Task: estimate the r2SCAN+rVV10 result for CsPrMnTe3 (space group Cmcm, orthorhombic).
Answer: elongation ratio of the Wulff shape 1.132, equilibrium crystal shape (ECS) flatness 1.56, area fraction of the dominant facet family in the Wulff shape 36 %, ⟨γ⟩_Wulff 0.39 J m-2, E_form (5 nm NP) -1.208 eV atom⁻¹ and Wulff crystal sphericity 0.87

Task: estimate the r2SCAN+U result for Rb7Na4Ce4CuF24 (space group P1, triclinic).
Answer: K_0 34 GPa

Q: What does DFT (r2SCAN) give for dilute-limit Au incorporation in monoclinic Nb6C5 (space group C2/m, monoclinic)?
A: The dissolution energy of gold is 3.29 eV, the E_sol(Au) at the solubility limit is 3.29 eV and the ΔV per Au atom is 5.3 Å3.

Q: What does r2SCANh give for Bi8Cd16TaSb7O48 (space group R3, rhombohedral)?
A: The volume is 13.7 Å3/atom.

Q: What does DFT (LDA) give for ThWSi2(210) (space group Pnma, orthorhombic)?
A: The WF is 4.15 eV.

Task: estimate the DFT (r2SCAN) result for the (10-11) surface of Zr5Sn4 (space group P63/mcm).
Answer: WF 3.91 eV

When MgGeO3 (Pbca) is measured, the optical gap is 5.68 eV (polycrystal, 295 K, diffuse reflectance).
Q: What does DD-RSH-CAM with spin-orbit coupling give for ilmenite-type MgGeO3 (space group R-3)?
A: The calculated energy band gap is 7.67 eV.

Q: What does DFT (r2SCAN) give for Li2SrPbO4(101) (space group I-42m, tetragonal)?
A: The E_surf is 0.94 J m-2.

Task: estimate the DFT (r2SCAN) result for a neutral V_Zn center in MgCdZn2Te4 (space group I-42m, tetragonal).
Answer: vacancy-induced change in total magnetic moment 0.00 Bohr magnetons

Task: estimate the an optimally tuned hybrid with spin-orbit coupling result for RbYZnS3 (space group Cmcm).
Answer: calculated energy band gap 4.48 eV

Q: What does hybrid DFT (HSE06) give for HfTi3O8 (space group P-1, triclinic)?
A: The calculated lowest direct bandgap is 4.18 eV and the calculated electronic band gap E_g with SOC included is 4.06 eV.

Q: What does r2SCAN+rVV10 give for AcSnSe3 (space group P21/c)?
A: The hydrogenic acceptor binding energy is 44.2 meV, the effective Bohr radius of a hydrogenic acceptor is 10.2 Å, the E_b (hydrogenic donor) is 54.2 meV, the donor Bohr radius is 8.2 Å and the static permittivity ε_s in the screened Coulomb potential of a point charge is 16.5.

Q: What does the study of doping limits (r2SCAN+rVV10, against HSE06's band edges) give for La3CuGeSe7 (space group P63)?
A: The n-type doping limit below the conduction band minimum is 0.449 eV and the p-type pinning level E_pin − E_VBM is -0.07 eV.

Q: What does DFT (r2SCAN) give for W2Fe3Si (space group P63/mmc, hexagonal)?
A: The largest atom-resolved magnetic moment is 2.45 Bohr magnetons, the saturation magnetisation μ_0M_s is 1.13 T, the magnitude of the spin polarisation of the Fermi-level density of states is 11 % and the E(lowest non-FM order) − E(FM) is 16 meV per magnetic atom.

As measured, Ga2O3 (monoclinic, C2/m) has a formation enthalpy of -1089.1 kJ/mol (298 K).
Q: What does r2SCAN+U give for alpha-Ga2O3 (space group R-3c, rhombohedral)?
A: The formation energy is -2.16 eV atom⁻¹.

Task: estimate the DFT (r2SCAN) result for Cu3AlS4(111) (space group I-42m, tetragonal).
Answer: E_surf 0.66 J m-2